DFT (PBEsol) predicts that F substituting for O (F(O)) in a sheet of tin(II) oxide (1 in 18) has a lattice parameter along the a axis of 3.774 angstrom, a vertical distance between the top and bottom atoms of 2.491 angstrom, an avg. dopant–NN distance (4 neighbors) of 2.388 angstrom and an areal strain based on area per atom of -0.316 %.
Experiment gives Ag (P63/mmc) a = 2.93, c = 4.79 Å (diffraction). Experiment gives Ag (fcc, Fm-3m) a density of 10.53 g/cm³. DFT (PBE) predicts that hcp Ag (P63/mmc) has a lattice parameter along the a axis of 2.937 angstrom, a cell length c of 4.783 angstrom, a crystal density of 10.03 g/cc, a nearest-neighbor distance averaged over all atoms of 2.931 angstrom and a shortest interatomic distance of 2.931 angstrom.
DFT (r2SCAN) gives Hf substituting for Ta (Hf(Ta)) in ordered Ta₀.₅Nb₀.₅P (Imm2, orthorhombic) (11.1% Hf) a lattice parameter along the a axis of 3.327 angstrom, a length of lattice vector b of 3.344 angstrom, a cell length c of 11.47 angstrom, an avg. dopant–NN distance (6 neighbors) of 2.577 angstrom and a relative variation of the volume per atom of 0.739 %.
As measured, ScN (Fm-3m) has a = 4.44 Å (diffraction). DFT (PBEsol) predicts that rock-salt scandium(III) nitride (Fm3̄m, cubic) has a lattice parameter along the a axis of 4.465 angstrom.
PBE+D3(BJ) gives MoVS₄ (P6̄m2, hexagonal) a lattice parameter along the a axis of 3.145 angstrom and a cell length c of 11.82 angstrom.
PBE+D3(BJ) gives Re substituting for Mo (Re(Mo)) (site 1 of 2) in ordered SnMoS₃.₅Se₀.₅ (P3m1, trigonal) (25% Re) a lattice parameter along the a axis of 3.383 angstrom, a cell length c of 23.99 angstrom, an avg. dopant–NN distance (6 neighbors) of 2.415 angstrom and a relative variation of the volume per atom of 0.258 %.
DFT (r2SCAN) predicts that ordered Ga₀.₆Al₀.₄Sb (Cm, monoclinic) has a lattice parameter along the a axis of 14.43 angstrom, a length of lattice vector b of 4.357 angstrom, a cell length c of 10.66 angstrom and a lattice angle β of the conventional cell of 119.6 deg.
DFT (PBE) gives Ag3Zn3Ge2 (Pmm2) a lattice parameter along the a axis of 4.689 angstrom, a length of lattice vector b of 5.906 angstrom and a cell length c of 4.978 angstrom.
DFT (PBE) gives Sb substituting for Ge (Sb(Ge)) (site 1 of 3) in ordered Ge₀.₃Si₀.₇ (Cm, monoclinic) (1 in 9) a lattice parameter along the a axis of 13.10 angstrom, a length of lattice vector b of 3.942 angstrom, a cell length c of 9.656 angstrom, an avg. dopant–NN distance (4 neighbors) of 2.603 angstrom and a relative variation of the volume per atom of 1.163 %.
DFT (r2SCAN) gives Sb substituting for Te (Sb(Te)) in ordered CdSe₀.₇₅Te₀.₂₅ (P4/mmm, tetragonal) (1 in 4) a lattice parameter along the a axis of 4.098 angstrom, a cell length c of 11.60 angstrom, an avg. dopant–NN distance (6 neighbors) of 2.916 angstrom and a relative variation of the volume per atom of -0.243 %.
As measured, unstrained RbScO2 (β, P63/mmc) has a = 3.25, c = 12.79 Å (X-ray diffraction). DFT (PBE) gives RbScO₂ (P6₃/mmc, hexagonal) (under -4.5% of biaxial strain in the (0001) plane) a lattice parameter along the a axis of 3.137 angstrom and a cell length c of 13.06 angstrom.
r2SCAN+D3(BJ) gives Br substituting for Se (Br(Se)) in Ta₂Se (P4/nmm, tetragonal) (1 in 8) a lattice parameter along the a axis of 3.347 angstrom, a cell length c of 10.44 angstrom, an avg. dopant–NN distance (5 neighbors) of 3.117 angstrom and a relative variation of the volume per atom of 4.032 %.
DFT (r2SCAN) predicts that Zr substituting for Hf (Zr(Hf)) (3-fold site) in Hf₈C₅ (R3̄m, rhombohedral) (3.12% Zr) has a lattice parameter along the a axis of 6.547 angstrom, a cell length c of 15.96 angstrom, an avg. dopant–NN distance (3 neighbors) of 2.293 angstrom and a relative variation of the volume per atom of 0.183 %.
When TiO2 (P42/mnm) is measured, a = 4.589, c = 2.956 Å (rutile, powder, XRD Rietveld). DFT (PBE) predicts that rutile titanium(IV) oxide has a lattice parameter along the a axis of 4.643 angstrom and a cell length c of 2.964 angstrom.
When K (Im-3m) is measured, a = 5.225 Å (bcc, 0 K). DFT (PBEsol) predicts that bcc elemental potassium has a lattice parameter along the a axis of 5.215 angstrom.
DFT (PBEsol) gives Ge substituting for Si in Fe2Si (I4/mmm) (1 in 9) a lattice parameter along the a axis of 2.674 angstrom, a cell length c of 8.795 angstrom, an avg. dopant–NN distance (8 neighbors) of 2.386 angstrom and a relative variation of the volume per atom of 0.960 %.
PBE+D3(BJ) predicts that ordered W₀.₅Mo₀.₅S₂ (R3m, rhombohedral) has a lattice parameter along the a axis of 3.155 angstrom and a cell length c of 36.06 angstrom.
In experiments on LiP5 (Pna21), a = 10.439, b = 6.584, c = 6.545 Å (diffraction, on the paper's own axes). DFT (PBE) gives LiP5 (Pna21) a lattice parameter along the a axis of 10.50 angstrom, a length of lattice vector b of 6.695 angstrom, a cell length c of 6.616 angstrom, a crystal density of 2.310 g/cc, a nearest-neighbor distance averaged over all atoms of 2.263 angstrom and a shortest interatomic distance of 2.192 angstrom.
DFT (PBE) predicts that ordered Ga₀.₅Al₀.₅P (R3m, rhombohedral) has a lattice parameter along the a axis of 3.893 angstrom and a cell length c of 19.07 angstrom.
DFT (PBE) predicts that Zn substituting for Ga (Zn(Ga)) (site 2 of 4) in ordered In₀.₂Ga₀.₈P₀.₂As₀.₈ (Cm, monoclinic) (12.5% Zn) has a lattice parameter along the a axis of 13.54 angstrom, a length of lattice vector b of 4.049 angstrom, a cell length c of 10.04 angstrom, an avg. dopant–NN distance (4 neighbors) of 2.444 angstrom and a relative variation of the volume per atom of -0.524 %.
As measured, LaP (Fm-3m) has a = 6.01 Å (rock-salt) and a density of 5.22 g/cm³. DFT (PBE) predicts that NaCl-type lanthanum monophosphide has a lattice parameter along the a axis of 6.049 angstrom, a crystal density of 5.098 g/cc, a nearest-neighbor distance averaged over all atoms of 3.025 angstrom and a shortest interatomic distance of 3.025 angstrom.
DFT (PBE) gives a free-standing 2D crystal of Hg₆Si₂O₇ a lattice parameter along the a axis of 5.698 angstrom, a length of lattice vector b of 9.814 angstrom and a vertical distance between the top and bottom atoms of 4.407 angstrom.
DFT (PBE) predicts that C substituting for N (C(N)) (next to 1 Ga and 3 In) in InGa₃Al₂N₆ (P3m1, trigonal) (16.7% C) has a lattice parameter along the a axis of 3.226 angstrom, a cell length c of 16.20 angstrom, an avg. dopant–NN distance (4 neighbors) of 2.128 angstrom and a relative variation of the volume per atom of 0.898 %.
DFT (r2SCAN) gives Al substituting for Si (Al(Si)) in ZrSiC₂ (R3m, rhombohedral) (1 in 7) a lattice parameter along the a axis of 3.331 angstrom, a cell length c of 16.84 angstrom, an avg. dopant–NN distance (4 neighbors) of 2.116 angstrom and a relative variation of the volume per atom of 1.032 %.